DFT results

PBEsol+D3 run on strontianite (strontium carbonate), same cell size and shape as CaCO3 finished: calculated band gap = 4.51 eV
PBE run on Al3 In1 N4 (Pm-3m) finished: calculated band gap = 1.85 eV
PBE run on Se1 Te1 Zr1, two-dimensional structure, under an in-plane biaxial strain of -1% finished: density of states within about 0.2 eV of the Fermi level = 0.257 states/eV per atom, energy relative to the unstrained cell = 2.373 meV/atom, mean in-plane stress, positive in tension = -0.645 N/m
optB88-vdW run on GeBi2Te4 (R3m) (remark: doubtful) finished: mean electron mass = 0.35 electron masses
PBE+rVV10L run on Ag5 Ir5 Na1 Y1 (Cmm2), 12 GPa finished: density of states within about 0.4 eV of the Fermi level = 0.607 states/eV per atom
PBEsol run on alpha-titanium, +1.5% strain applied along the [11-20] axis finished: density of states within about 0.2 eV of the Fermi level = 1.081 states/eV per atom, mean Fermi velocity = 2.733 10⁵ m/s, energy relative to the unstrained cell = 1.163 meV/atom, uniaxial stress, positive in tension = 1.689 GPa
r2SCAN run on Cr4 Mo1 N5 (R-3m) finished: net moment = 1.15 μB per atom
GW (G0W0@PBE) run on Ga4PAs3 (P-4m2) finished: calculated smallest direct gap = 1.567 eV [expt.: Ga4PAs3 (alloy, F-43m): band gap 1.72 eV (film, photoluminescence)]